Calculated properties

According to RS-DDH, MgTlBiCl6 [P312] (+2.4% biaxial strain in the (11-20) plane, other dimensions held) has a theoretical direct gap E<sub>g</sub>,dir of 5.654 eV. According to rVV10, CoSbS4 [C2/m] has a K<sub>0</sub> of 45 GPa. At the r2SCAN+SOC level, V<sub>5</sub>Au intermetallic [Cmmm, no. 65] shows a density of states within about 0.2 eV of the Fermi energy of 0.874 states/eV per atom. According to DFT-LDA, LiGeP [R3m] has a ΔE<sub>f</sub> of -0.33 eV atom⁻¹. At the GGA-PBEsol level, barium metaniobate (BaNb<sub>2</sub>O<sub>6</sub>) [Pbam, no. 55] shows an elastic Debye temperature θ<sub>D</sub> of 451.5 K. At the r2SCAN+D3(BJ) level, sulfur trioxide (SO<sub>3</sub>) [P2<sub>1</sub>/c, no. 14] (+1.5% biaxial strain in the (001) plane) shows a V/N of 13.3 A^3/atom. In the lab, unstrained SO3 (P21/c) shows a volume of 13.78 Å³/atom (diffraction). According to optB86b-vdW, ZrNbAl<sub>4</sub> intermetallic [F-43m, no. 216] (-0.5% biaxial strain in the (001) plane) has a theoretical electronic band gap of 0.00 eV. At the DFT-LDA level, TiFeCoIn [F-43m] shows a V/N of 12.9 A^3/atom.